Computed values

Q: What does GFN1-xTB (tight binding) give for ordered Ta0.25Nb0.75Se2 (P2/m)?
A: The volume is 17.4 Å³ per atom.

Q: What does PET-OMat-S (machine-learned potential) give for WReS3Se (P3m1) (remark: doubtful: it includes the strain energy of another functional's geometry)?
A: The E_f is -0.45 eV atom⁻¹.

Q: What does GW (G₀W₀@PBE) give for Sn2Ge2SSe3 (Pm) (shear strain of +3.6% between the [010] and [001] directions)?
A: The theoretical energy gap is 0.85 eV.

Q: What does optB86b-vdW+U give for MnGa2O4 (Fd-3m)?
A: The magnetization M is 0.00 μB per atom.

Q: What does MACE-MPA-0 (machine-learned potential) give for orthorhombic YCrO3 (-1.5% (001) biaxial strain, out-of-plane dimension fixed) (remark: not the ground state)?
A: The strain energy per atom is 7.362 meV per atom and the mean in-plane normal stress in the tension-positive convention is -7.095 GPa.

Q: What does r2SCAN+D3(BJ) give for In3GaTe2Se2 (P3m1)?
A: The E_f is -0.53 eV atom⁻¹.

Q: What does PBEsol give for CSi5 (I-4m2)?
A: The volume is 16.4 Å³ per atom.

Q: What does LDA give for BaHgTe2 (R-3m) (remark: doubtful: the gap is so narrow that the bands may be crossed or inverted)?
A: The theoretical energy gap is 0.11 eV.

Task: estimate the PBEsol result for CaTl2Si2 (P4mm) (+1% biaxial strain in the (110) plane).
Answer: lattice parameter a 4.494 Å, unit-cell edge length c 7.165 Å, crystal density 5.796 g/cm³, mean nearest-neighbour (NN) spacing 2.842 Å, minimum first-shell distance around Si 2.751 Å and d_max from Si to its first coordination shell 3.268 Å

Task: estimate the PBEsol result for NbTi3Si2Ge2 (Pmmm).
Answer: volume 15.2 Å³ per atom

Task: estimate the PBEsol result for Pb3Au2O5F2 (I4/mmm) (remark: without LO-TO splitting).
Answer: maximum zone-center phonon frequency (no LO-TO splitting) 598 cm^-1

Q: What does SevenNet-0 (machine-learned potential) give for ZrTi2O6 (C222)?
A: The E_f is -3.06 eV atom⁻¹.

Experimentally, In0.8Ga0.2As (alloy, zinc blende, F-43m) has a band gap of 0.56 eV (film, 77 K, photoluminescence).
Task: estimate the PBEsol result for In4GaAs5 (Imm2) (on the lattice of In4GaP5).
Answer: theoretical minimum vertical band gap 0.250 eV

Q: What does PBE+U give for RbK5Mn2O7 (Pc)?
A: The theoretical k-mesh bandgap (can be wider than the actual bandgap, values under 0.1 eV given as 0) is 0.74 eV.

When NbC (Fm-3m) is measured, the volume is 11.16 Å³/atom (diffraction).
Q: What does SCAN give for B1 NbC?
A: The volume is 11.2 Å³ per atom.

Task: estimate the PBE result for Fe2NiB3 (Cmcm) (-4.5% (001) biaxial strain, out-of-plane dimension fixed).
Answer: magnetization M 0.14 μB per atom

Task: estimate the PBEsol result for Hf2TiSe6 (P-3m1) (remark: doubtful).
Answer: density of states within about 0.2 eV of the Fermi energy 0.161 states/eV per atom

Task: estimate the LDA result for ordered Si0.5Sn0.5 (R-3m).
Answer: transverse elastic wave velocity in the polycrystal 2.481 km s⁻¹ and θ_D^el 279.1 K

Q: What does r²SCAN give for TiV3O8 (Cm) (-3.6% biaxial strain in the (001) plane, other dimensions held)?
A: The magnetization M is 0.25 μB per atom.

Task: estimate the PBE+U result for Sr2Ca2Co3F14 (P-62m).
Answer: lattice parameter a 6.938 Å and unit-cell edge length c 6.809 Å

Task: estimate the WC result for Nb3WO8 (C2/m) (biaxial ε_∥ = -0.75%, (001) plane).
Answer: density of states within about 0.4 eV of the Fermi energy 0.437 states/eV per atom

Q: What does r²SCAN give for NbWCN (P3m1) (biaxial ε_∥ = +2.25%, (0001) plane)?
A: The density of states within about 0.2 eV of the Fermi energy is 0.132 states/eV per atom.

Q: What does PBEsol give for SnSi4C3Ge2 (P3m1)?
A: The volume is 15.3 Å³ per atom.

When Ag (Fm-3m) is measured, the volume is 17.05 Å³/atom (293 K, diffraction).
Q: What does PET-OMAD-S (machine-learned potential) give for fcc Ag?
A: The volume is 16.6 Å³ per atom.